First-principles data

## GeTe₄Zn₂(101) slab (I4̄2m)
r2SCAN meta-GGA results
adsorption energy of intact H₂ (r²SCAN): -0.06 eV

## I₄LaRb (C2/c)
r2SCAN+rVV10 results
formation energy from the elements: -1.67 eV atom⁻¹

## C15 erbium dialuminide
r2SCAN meta-GGA results
mean atomic volume: 19.6 Å³ per atom

## AcBiLi(101̄1) slab (P6̄m2)
r2SCAN meta-GGA results
adsorption energy of intact CH₄ (r²SCAN): -0.48 eV

## Ti3GeC2 (P63/mmc), (10-10) surface
r2SCAN meta-GGA results
surface energy: 2.00 J/m²

## Cd₇GeHg₁₆Mg₈S₃₂(110) slab (I4̄2m)
r2SCAN meta-GGA results
surface energy: 0.35 J/m²

## brookite (titanium dioxide)
r2SCAN meta-GGA results
electronic contribution to the dielectric constant from r2SCAN: 6.36
expt.: TiO2 (rutile, P42/mnm): electronic permittivity = 7.37 (weighted mean over directions)

## NTiZr₂(101̄3) slab (P6₃/mmc)
r2SCAN meta-GGA results
surface energy: 1.71 J/m²

## Cr4OsGaC2 (P-6m2)
DFT (PBEsol) results
ρ: 9.64 g/cm^3
energy above the convex hull of competing phases: 30 meV/atom
total DOS at the Fermi energy: 0.64 per eV per atom

## AlMn₆Si(312̄) slab (C2/m)
r2SCAN meta-GGA results
electron work function: 4.43 eV

## AgPPtS₂ (Cmc2₁)
a calculation of effective masses (r2SCAN on HSE06's structure, without spin-orbit coupling) results
energy separation between the highest and second-highest valence bands at the VBM k-point: 0.70 eV

## rhombohedral lanthanum aluminate
r2SCAN+rVV10 results
ρ: 6.56 g/cm^3
energy above the convex hull of competing phases: -104 meV/atom
cohesive energy E_c: 7.00 eV atom⁻¹
expt.: density = 6.51 g/cm³ (pseudocubic perovskite, single crystal, 298 K)

## rhombohedral AlBiO₃
HSE06+D3 results
calculated direct band gap: 4.10 eV
calculated fundamental gap including spin–orbit effects: 3.67 eV
ρ: 8.82 g/cm^3
energy above the convex hull of competing phases: 16 meV/atom
expt.: density = 8.201 g/cm³ (perovskite, from unit-cell volume)

## InPb2Sb (I-42d)
r2SCAN+rVV10, harmonic results
lowest zone-centre optical mode frequency calculated with r2SCAN (negative if imaginary): 10 cm^-1
maximum Γ-point phonon frequency ω_max (r²SCAN, no non-analytic term correction): 147 cm^-1
lowest cell-doubling phonon frequency (r2SCAN, negative if imaginary): 9 cm^-1
phonon ω_min (r2SCAN, negative if imaginary, else 0): 0 cm^-1
max. phonon freq. (r2SCAN): 150 cm^-1
mean vibrational frequency from the r²SCAN functional: 90 cm^-1

## BaMgTe₂(001) slab (Pnma)
r2SCAN meta-GGA results
adsorption energy of intact H₂ (r²SCAN): -0.11 eV

## CrN₄₈W₇Zr₂₄ (Cm)
r2SCAN meta-GGA results
mean atomic volume: 12.4 Å³ per atom

## Fe₂GeO₅ (P1̄)
r2SCAN+U results
O vacancy formation energy E_vac at the surface: 2.49 eV

## potassium sodium hexafluorosilicate (Pnma)
G₀W₀@r2SCAN results
one-shot GW band gap: 12.91 eV

## double perovskite Ba₂MgMoO₆
HSE06 hybrid DFT results
calculated band gap E_g: 3.47 eV
expt.: band gap = 2.7 eV (powder, diffuse reflectance)

## InAlBi2 (I-42d)
r2SCAN+rVV10 results
mean atomic volume: 34.7 Å³ per atom

## In₂SSe₂ (I4₁md)
r2SCAN+rVV10 results
shear modulus: 8 GPa
Young's modulus of elasticity: 20 GPa

## Y2Te5 (Cmcm)
r2SCAN meta-GGA results
lowest energy change on exchanging the positions of two dissimilar atoms: 1.56 eV

## NbO₂₄P₆Sn₂Ta(011̄2) slab (R3)
r2SCAN meta-GGA results
remark: may be polar
surface energy: 1.04 J/m²

## CuAu-I AlAs₂Ga
HSE06 with spin-orbit coupling results
calculated band gap E_g: 1.73 eV

## Cu3VTe2Se2 (Cmm2)
the study of doping limits (r2SCAN+rVV10, against HSE06's band edges) results
depth of the n-type pinning level below the bottom of the conduction band: -0.01 eV
p-type doping limit above the VBM: -0.30 eV

## CoSn (P6/mmm), (10-10) surface, no spin
RPBE results
surface energy: 1.07 J/m²

## BiSiTe₃(0001) slab (P3̄1m)
r2SCAN+rVV10 results
surface energy: 0.13 J/m²

## C₁₆CrTa₈Zr₇ (P1̄)
DFT (PBEsol) results
mean atomic volume: 11.6 Å³ per atom

## GeIn₂Te (R3̄m), neutral tellurium vacancy defect
r2SCAN+rVV10 results
change in total cell magnetization due to one vacancy: 0.00 μ_B

## Mn5Si3-type Si₃Zr₅ (P6₃/mcm)
the RPA on the volume (on r2SCAN's orbitals) results
RPA atomic volume: 19.07 Å³ per atom
expt.: volume = 18.71 Å³/atom (diffraction)

## As₇CrS₈Si₈ (P1)
r2SCAN+rVV10 results
remark: the magnetic order is undecided
maximum atomic magnetic moment μ_max: 3.16 μ_B
net magnetization: 0.07 T
energy advantage of parallel spin alignment over the best alternative arrangement: -1 meV per magnetic atom

## CoIn₇O₂₈V₈ (P1)
r2SCAN+U results
formation energy from the elements: -2.17 eV atom⁻¹